First-principles data

formula	space group	case	functional	remark	result	experiment
MnPbTeO$_6$	P312	(11-20) slab, film thickness 5.1 Å	HLE16	not the ground state	net magnetic moment 0.33 μB per atom	-
Ta3W2Mo3	Immm	(010) surface, 6.7 Å film	HSE06	-	calculated band gap 0.00 eV	-
ScHf$_2$N$_3$	P-3m1	(10-10) slab, film thickness 13.7 Å	HSE06	-	density of states within about 0.2 eV of the Fermi level 0.268 states/eV per atom	-
Rb3RhH6	Fm-3m	-	MS0	-	mean electron effective mass 0.58 electron masses	-
Ba3SrNb2O9	P-3m1	As substituting for O (6-fold site), 1 in 18	LAK	doubtful	net spin moment of the cell 0.374 μB; largest spin moment on one atom 0.133 μB	-
V$_2$TaMoS$_8$	P-6m2	S-site Sb (Sb$_{S}$) (site 4 of 4), site fraction 1/24	PBEsol+DMFT	-	largest lasting moment of a d shell in the paramagnet 0.585 μB; largest instantaneous moment of a d shell 1.857 μB	-
La3NiIn3Ge2	P-62m	-	MACE-MPA-0 (machine-learned potential)	-	lowest optical phonon at the zone centre (negative if imaginary) 70.85 cm⁻¹	-
RbNaS	P4/nmm	K substituting for Na, 1 in 8	r2SCAN	-	lattice constant a 4.743 Å; lattice constant c 7.611 Å; mean distance from the doped site to its 4 nearest neighbours 2.970 Å; change in volume per atom 2.995 %	-
V$_6$AuSi	Pm-3	neutral vanadium-on-Si antisite defect, 32-site supercell	r2SCAN	-	density of states within about 0.4 eV of the Fermi level 1.048 states/eV per atom; spin polarisation near the Fermi level -0.23 %; net spin moment of the cell 9.412 μB; largest spin moment on one atom 0.616 μB	-
ZrAuGa2	P4/mmm	-	HSE06	-	density of states within about 0.4 eV of the Fermi level 0.316 states/eV per atom	-
α-Cu$_3$V$_2$O$_8$	-	vanadium-site Te (Te$_{V}$), site fraction 1/4	SCAN+rVV10	-	net spin moment of the cell 4.999 μB; largest spin moment on one atom 0.668 μB	-
Ta$_2$MoAlN$_2$	P2$_1$/m	neutral Al-on-Ta antisite defect (Al$_{Ta}$) (site 2 of 2), 24-site supercell	PBEsol	-	density of states within about 0.4 eV of the Fermi level 0.268 states/eV per atom	-
CaScCu$_2$Ge$_2$	P-3m1	(11-20) slab, film thickness 8.4 Å	HSE03	-	work function 3.97 eV	-
Zn$_3$In$_2$Se$_6$	R3	In-site Zr (Zr$_{In}$) (site 2 of 2), site fraction 1/6	r2SCAN	-	substitution energy -0.56 eV	-
Li$_2$CaAg$_2$As$_2$	R-3m	(10-11) slab, film thickness 11.2 Å	LDA	doubtful: it includes the strain energy of another functional's geometry	surface energy 1.05 J/m²	-
NbMo$_3$N$_4$	P3m1	N-site C (C$_{N}$) (site 4 of 8), x_C = 12.5%	r2SCAN	-	density of states within about 0.4 eV of the Fermi level 0.401 states/eV per atom	-
CaZrNi$_2$Sb$_2$	R3m	-	SevenNet-l3i5 (machine-learned potential)	without LO-TO splitting	highest zone-center phonon frequency 222 cm⁻¹	-
EuCrO4	I41/amd	(100) surface, 7.3 Å film	PBEsol	-	largest spin moment on one atom 6.414 μB	-
LiO3	Imm2	(010) surface, 12.4 Å film	PBEsol	-	work function 6.26 eV	-
ordered GaAs$_{0.75}$Sb$_{0.25}$	I-42m	neutral vacant Sb site (Va$_{Sb}$), 40-atom host supercell, chemical potentials taken from the elemental phases	r2SCAN+D4	-	formation energy 3.56 eV	-
Ti$_8$C$_5$	R-3m	C-site Br (Br$_{C}$) (site 2 of 3), site fraction 1/10	PBEsol	-	density of states within about 0.4 eV of the Fermi level 0.483 states/eV per atom	-
Hg$_3$S$_2$Se	Cc	-	HSE06	-	calculated gap between filled and empty levels 0.179 eV	-
Ag$_2$ZnSnS$_2$Te$_2$	Fmm2	-	r2SCAN	-	calculated gap between filled and empty levels 0.000 eV	-
MgZn$_2$SSe$_2$	Imm2	(010) slab, film thickness 10.0 Å	PBEsol	-	surface energy 0.49 J/m²	-
PbSe	P63/mmc	-	PET-OMAD-S (machine-learned potential)	-	volume 28.8 Å³ per atom	PbSe (Fm-3m): volume 28.67 Å³/atom (298 K, diffraction)
CsInVCl$_6$	P312	neutral vacant Cl site (Va$_{Cl}$), 27-atom host supercell, chemical potentials taken from the elemental phases	PBEsol	not the ground state	formation energy 2.54 eV	-
LiTi$_3$O$_6$	R3	neutral Ti-on-Li antisite defect (Ti$_{Li}$), 40-site supercell	r2SCAN	-	mean outward shift of the defect site's first shell of neighbours -0.081 Å; largest shift of a host atom 0.102 Å	-
La4In2O	I4/mmm	-	MVS	-	calculated band gap 0.00 eV	-
CaLaS2	P4/mmm	(110) surface, 8.6 Å film	HISS+SOC	doubtful: it includes the strain energy of another functional's geometry	surface energy 0.56 J/m²	-
Ta2RhAl3	P63/mmc	-	LDA	-	density of states within about 0.4 eV of the Fermi level 0.604 states/eV per atom	-
Na2ThAs2	P-3m1	-	r2SCAN-L	-	mean electron effective mass 0.68 electron masses	-
HfZrAsP	P-6m2	(11-20) surface, 5.5 Å film	HSE06	-	density of states within about 0.2 eV of the Fermi level 0.302 states/eV per atom	-